Simulation summary

formula, symmetry, case, theory, remark, result, lab value
niobium vanadium fluoride (NbVF6), "I4/mmm, tetragonal", -, PBEsol+SOC, -, density of electronic states g(E) within roughly 0.4 eV on either side of the Fermi level 0.520 states/eV per atom; largest single-site spin moment (m_max) 2.276 μB; magnitude of the largest atomic orbital magnetic moment 0.121 μB, -
La3ScO, Pm-3m, -, HSE, -, density of electronic states g(E) within roughly 0.2 eV on either side of the Fermi level 0.664 states/eV per atom, -
TiGeSi, "C2/m, monoclinic", lattice fixed to that of MoGeSi, GGA-PBEsol, doubtful, intraband plasma frequency ωp (isotropic average) 5.623 eV, -
francium silver gallium fluoride (Fr2AgGaF6), "Fm-3m, cubic", (111)-plane biaxial strain: -0.75%, GGA-PBEsol, without LO-TO splitting, highest phonon wavenumber at q = 0 (without LO–TO splitting) 485 cm^-1, -
Al3AsSb2, "P3m1, trigonal", "(0001) plane strained biaxially by -2.4%, remaining dimensions unchanged", r²SCAN+D3(BJ), -, calculated min. direct gap 1.016 eV, -
lithium indium ditelluride, "P-3m1, trigonal", -0.75% [11-20] uniaxial strain, r²SCAN, without LO-TO splitting, highest phonon wavenumber at q = 0 (without LO–TO splitting) 236 cm^-1, -
CaAl2B2O7, R32, -, SCAN, -, me* 0.54 mₑ, -
NiAu2Zn, P4/mmm, -, AM05, -, density of electronic states g(E) within roughly 0.2 eV on either side of the Fermi level 0.272 states/eV per atom; Fermi velocity averaged over the Fermi surface 5.223 10⁵ m/s, -
ordered Mg0.25Cd0.25Zn0.5S, "P-42m, tetragonal", (001)-plane biaxial strain: +1%, PET-OMAD-S (machine-learned potential), -, softest optical mode frequency at q = 0 (negative if unstable) 68.36 cm^-1, -
erbium dialuminide, "P6/mmm, hexagonal", -, PET-OMat-S (machine-learned potential), -, ΔEf -0.47 eV/atom, -
Ag2GeTe3, "Imm2, orthorhombic", -, GGA-PBEsol, -, calculated Eg 0.00 eV, Ag2GeTe3 (phase not stated): band gap = 0.25 eV (existence of the compound disputed)
Li2InAlSe4, I-42m, -, HSE, -, atomic volume 24.4 Å³/atom, -
RbBe4As3, P4/mmm, -, GGA-PBEsol, -, atomic volume 17.6 Å³/atom, -
Al2B4N5As, "R3, rhombohedral", -, PET-OMAD-S (machine-learned potential), -, G_VRH 120.7 GPa; Young's modulus (Voigt–Reuss–Hill average) 301.8 GPa; elastic constant C11 463.8 GPa; elastic constant C12 132.5 GPa; elastic constant C13 79.81 GPa; elastic constant C33 335.4 GPa, -
TaVWRu, P4mm, -1.5% uniaxial strain along [110], MS0, -, calculated Eg 0.00 eV, -
hafnium titanium silicide (HfTiSi), "P4/nmm, tetragonal", +0.8% [110] uniaxial strain, HISS, -, softest optical mode frequency at q = 0 (negative if unstable) 111.0 cm^-1, -
aluminium antimonide, "P63/mmc, hexagonal", (0001)-plane biaxial strain: +1%, GGA-PBEsol, -, atomic volume 23.2 Å³/atom, unstrained AlSb (F-43m): volume = 28.86 Å³/atom (diffraction)
cesium magnesium lead telluride (Cs2MgPbTe4), "I-42m, tetragonal", -, r²SCAN, doubtful, static dielectric constant 9.7, -
Mg3Pd2CuGa3 intermetallic, "P-62m, hexagonal", -, LAK, -, density of electronic states g(E) within roughly 0.2 eV on either side of the Fermi level 0.329 states/eV per atom, -
gallium orthovanadate, "I41/a, tetragonal", -, HISS, -, atomic volume 12.6 Å³/atom, -
cesium strontium scandium iodide (CsSrScI6), "P312, trigonal", -, LDA, -, calculated min. direct gap 2.512 eV, -
Al4NP3, "P3m1, trigonal", -, LDA, -, ΔEf -0.64 eV/atom, -
L12 PdCu3, "Pm-3m, cubic", -, HSEsol, -, calculated Eg 0.00 eV, "PdCu3 (Fm-3m): band gap = 0 eV (a metal, no gap)"
LiPN2, I-42d, -, SCAN, -, calculated min. direct gap 5.139 eV, -
MgAl2SnO6, R3, +1.5% biaxial strain in the (0001) plane, r²SCAN, -, out-of-plane strain ε⊥ for the (0001) orientation -0.856 %, -
niobium manganese germanide (Nb2Mn3Ge), "R-3m, rhombohedral", -, r²SCAN, -, density of electronic states g(E) within roughly 0.2 eV on either side of the Fermi level 0.760 states/eV per atom; near-EF spin polarization -5.60 %; largest single-site spin moment (m_max) 2.235 μB, -
ordered AlP0.75As0.25, "P-4m2, tetragonal", -, LDA (VWN), -, hole effective mass (harmonic mean over directions) 0.327 mₑ, -
Ba2TaSnO6, Fm-3m, -, r²SCAN, -, volumetric mass density 7.436 g/cc; average nearest-neighbour interatomic distance 2.212 angstrom; cell parameter a 8.428 angstrom; average of the 6 shortest interatomic distances from the Ta site 1.991 angstrom, -
IrSbP, "P21/c, monoclinic", "(001) plane strained biaxially by +3%, remaining dimensions unchanged", DD-RSH-CAM+SOC, -, calculated min. direct gap 0.939 eV, -
dicobalt nitride, "Pnnm, orthorhombic", strained +1.8% in shear between [001] and [100], MS-PBEl, -, density of electronic states g(E) within roughly 0.2 eV on either side of the Fermi level 0.750 states/eV per atom; strain-induced change in total energy 1.014 meV atom⁻¹; shearing stress 1.999 GPa, -
PtAg intermetallic, "P63/mmc, hexagonal", -, HSE, -, calculated Eg 0.00 eV, -
TaAu intermetallic, "P4/nmm, tetragonal", -, RPA@r²SCAN, -, ΔEf -0.07 eV/atom, -